Computed values

At the r2SCAN0 level, LuCo3 (space group R-3m, no. 166) shows a formation energy of -0.2 eV/atom.
At the RPBE level, Bi3(TeO6)(BO3) (space group P63) shows a formation energy of -1.3 eV/atom.
According to revPBE, alpha-GeTe (space group R3m) has a formation energy of -0.1 eV/atom. Experimentally, GeTe (R3m) has a formation enthalpy of -33.5 kJ/mol.
At the revTPSS level, La2ZrS5 (space group Pnma, no. 62) shows a formation energy of -2.1 eV/atom.
At the BEEF-vdW, with its ensemble's spread level, Sc5Ge3 (space group P6_3/mcm, no. 193) shows a formation energy of -0.8 eV/atom.
According to r2SCAN0, Cd4As2Br3 (space group Pa-3) has a formation energy of -0.7 eV/atom.
According to r2SCAN+D3, Rb2CO3 (space group P21/c) has a formation energy of -1.9 eV/atom. In experiments on Rb2CO3 (P21/c), the formation enthalpy is -1136 kJ/mol (298 K).
According to HSE06, corrected for spin-orbit coupling, marcasite-type OsP2 (space group Pnnm, no. 58) has a formation energy of -0.7 eV/atom. Experiment gives it a formation enthalpy of -31.5 kcal/mol (298 K).
At the vdW-DF-cx level, Sr3Cu2Sc2O5S2 (space group I4/mmm) shows a formation energy of -2.6 eV/atom.
At the r2SCAN, corrected for spin-orbit coupling level, ThOS (space group P4/nmm, no. 129) shows a formation energy of -3.4 eV/atom.
At the r2SCAN+U level, Fe2B2O5 (space group P-1, no. 2) shows a formation energy of -2.2 eV/atom.
At the LDA level, Ca5(BO3)3F (space group Cm, no. 8) shows a formation energy of -3.3 eV/atom.
At the optB86b-vdW level, CsTmZnTe3 (space group Cmcm, no. 63) shows a formation energy of -1.1 eV/atom.
According to HSE06+D3, melilite-type Sr2CdGe2OS6 has a formation energy of -1.4 eV/atom.
According to HSE06+D3, TlHgCl3 (space group Pnma, no. 62) (remark: D3 may have made this false) has a formation energy of -1.0 eV/atom.
At the SCAN level, AlN (space group F-43m, no. 216) shows a formation energy of -1.6 eV/atom. Measurements on AlN (wurtzite, P63mc) find a formation enthalpy of -1.65 eV/atom (300 K).
According to MACE-MPA-0 (a learned potential that was trained on PBE), at its own relaxed structure and not DFT's, CaCl2-type CaBr2 (remark: in space group P4_2/mnm) has a formation energy of -2.0 eV/atom. Measurements on it find a formation enthalpy of -674 kJ/mol (orthorhombic).
According to r2SCAN+D4, Be3Mn4Si3O12S (space group P-43n) has a formation energy of -2.6 eV/atom.
According to LAK, rock-salt GdAs has a formation energy of -1.6 eV/atom. Measurements on it find a formation enthalpy of -74.4 kcal/mol (NaCl structure).
At the vdW-DF2 level, TlTaS3 (space group Pnma, no. 62) shows a formation energy of -1.0 eV/atom.
At the rVV10 level, B2 ScIr (space group Pm-3m) shows a formation energy of -1.1 eV/atom. As measured, it has a formation enthalpy of -180 kJ/mol (give or take 0.031, by direct synthesis calorimetry).
According to PBEsol, TaCl4 (space group C2/m, no. 12) has a formation energy of -1.4 eV/atom. In experiments on it, the formation enthalpy is -705 kJ/mol (monoclinic, 298 K).
According to r²SCAN, chalcopyrite CuGaTe2 has a formation energy of -0.3 eV/atom. As measured, CuGaTe2 (I-42d) has a formation enthalpy of -168.2 kJ/mol.
According to revPBE, In4(P2S6)3 (space group P21/c) (remark: it relaxed far from the starting structure) has a formation energy of -0.3 eV/atom.